{"formula": "Mg3 Pd2 Pt1 Zn3", "sg": "P-62m, No. 189", "xc": "HSE06 hybrid DFT", "electronic density of states near the Fermi level (within about 0.4 eV) [states/eV per atom]": 0.287}
{"formula": "Mo5 V4", "sg": "C2/m, No. 12", "case": "(110) surface plane, film thickness 11.2 Å", "xc": "DFT (PBEsol)", "electronic density of states near the Fermi level (within about 0.2 eV) [states/eV per atom]": 0.842}
{"formula": "Heusler YAg2In", "experimental value": "a = 6.914 Å (diffraction)", "xc": "r2SCAN meta-GGA", "a-axis lattice constant [Å]": 6.953, "density [g/cc]": 8.290, "average nearest-neighbor distance [Å]": 3.011, "shortest interatomic contact [Å]": 3.011}
{"formula": "O6 Ru2 Zn1", "sg": "P4_2/mnm, No. 136", "case": "molybdenum-for-ruthenium substitution, 1 of 8 replaced", "xc": "r2SCAN meta-GGA", "remark": "doubtful: the average over energy may be far from the value at the Fermi level itself, and can even change the other way", "electronic density of states near the Fermi level (within about 0.4 eV) [states/eV per atom]": 0.519}
{"formula": "Cu2 Nb1", "sg": "P6/mmm, No. 191", "case": "(11-20) surface plane, film thickness 10.6 Å", "xc": "HSE06 hybrid DFT", "electronic density of states near the Fermi level (within about 0.2 eV) [states/eV per atom]": 0.573}
{"formula": "Nb1 Sn1 Y1", "sg": "P4/nmm, No. 129", "xc": "HSE06 hybrid DFT", "electronic density of states near the Fermi level (within about 0.4 eV) [states/eV per atom]": 0.670}
{"formula": "Ge2 Ni2 Np1", "sg": "I4/mmm, No. 139", "case": "(100) surface plane, film thickness 8.0 Å", "xc": "SOGGA", "remark": "not the ground state; doubtful: it includes the strain energy of another functional's geometry", "surface energy σ [J/m^2]": 1.85}
{"formula": "In1 Ru1 Sc1", "case": "(10-10) slab, ca. 11 Å thick, in the ordered crystal's own setting, outermost In sites occupied by Si", "xc": "HSE03", "work function [eV]": 4.14}
{"formula": "Ni4 Sb2 Y1", "sg": "P4_2/mnm, No. 136", "case": "neutral yttrium vacancy, supercell size: 28 atoms", "xc": "rev-vdW-DF2", "electronic density of states near the Fermi level (within about 0.4 eV) [states/eV per atom]": 0.869}
{"formula": "Au1 Sc1 Y2", "sg": "Imm2, No. 44", "xc": "HSE06 hybrid DFT", "remark": "doubtful: it includes the strain energy of another functional's geometry", "E_f [eV atom⁻¹]": -0.45}
{"formula": "As1 Cu2 S1 Se2", "sg": "Cmc2_1, No. 36", "case": "(010) surface plane, film thickness 11.0 Å", "xc": "r2SCAN meta-GGA", "electronic density of states near the Fermi level (within about 0.2 eV) [states/eV per atom]": 0.553}
{"formula": "O4 W1 Zr1", "sg": "I4_1/amd, No. 141", "xc": "PET-OMAD-S (machine-learned potential)", "mean atomic volume [Å3/atom]": 10.3}
{"formula": "Dy1 Ni2 Si2", "sg": "I4/mmm, No. 139", "xc": "DFT (PBEsol)", "mean atomic volume [Å3/atom]": 14.5}
{"formula": "Au1 Si1 Y1", "sg": "Pnma, No. 62", "case": "(001) surface plane, film thickness 11.6 Å", "xc": "r2SCAN meta-GGA", "electronic density of states near the Fermi level (within about 0.2 eV) [states/eV per atom]": 0.537}
{"formula": "Fe3 Mn1 Ni3 Pt1", "sg": "P4mm, No. 99", "case": "(110) surface plane, film thickness 7.3 Å", "xc": "DFT (PBEsol)", "electronic density of states near the Fermi level (within about 0.2 eV) [states/eV per atom]": 0.997, "electron spin polarization in an energy window around E_F [%]": -50.04, "maximum local spin moment [μ_B]": 3.893}
{"formula": "Ag1 Au3 Cu4 Pt6", "sg": "P1, No. 1", "xc": "DFT (PBEsol)", "E_f [eV atom⁻¹]": -0.02}
{"formula": "Al1 Au4 Mg1 Zn2", "sg": "R-3m, No. 166", "case": "lead-for-aluminum substitution, 1 of 4 replaced", "xc": "r2SCAN meta-GGA", "substitution energy E_sub [eV]": 1.62}
{"formula": "CaScInO4", "sg": "Cmc21", "xc": "r2SCAN meta-GGA", "mean atomic volume [Å3/atom]": 12.3}
{"formula": "PtGeTe", "sg": "P213", "case": "(001) surface, 6.3 Å film", "xc": "r2SCAN meta-GGA", "surface energy σ [J/m^2]": 0.75}
{"formula": "H2 Li1 N1", "sg": "C2/c, No. 15", "case": "2D sheet, 3-layer stack", "xc": "r²SCAN+D3(BJ)", "effective mass of electrons [m0]": 0.57}
{"formula": "Cd2 S2 Te1 Zn1", "sg": "P3m1, No. 156", "xc": "r2SCAN meta-GGA", "calculated largest energy gap near the Fermi level [eV]": 0.802, "calculated HOMO-LUMO energy gap ΔE_HL [eV]": 0.802}
{"formula": "Ge2 Mo1 Pt2 Si1", "sg": "Pmc2_1, No. 26", "xc": "rVV10", "remark": "doubtful: it includes the strain energy of another functional's geometry", "E_f [eV atom⁻¹]": -0.33}
{"formula": "SiSbSe3", "case": "neutral Se vacancy in a sheet, 30-atom cell", "xc": "r2SCAN meta-GGA", "thickness excluding van der Waals radii [Å]": 3.849, "mean outward relaxation of the nearest neighbours around the defect [Å]": -0.357, "maximum host-atom displacement [Å]": 0.358}
{"formula": "La1 Ru1 Sn3", "sg": "I4mm, No. 107", "case": "(100) surface plane, film thickness 4.7 Å", "xc": "r2SCAN meta-GGA", "remark": "doubtful", "electronic density of states near the Fermi level (within about 0.2 eV) [states/eV per atom]": 0.510}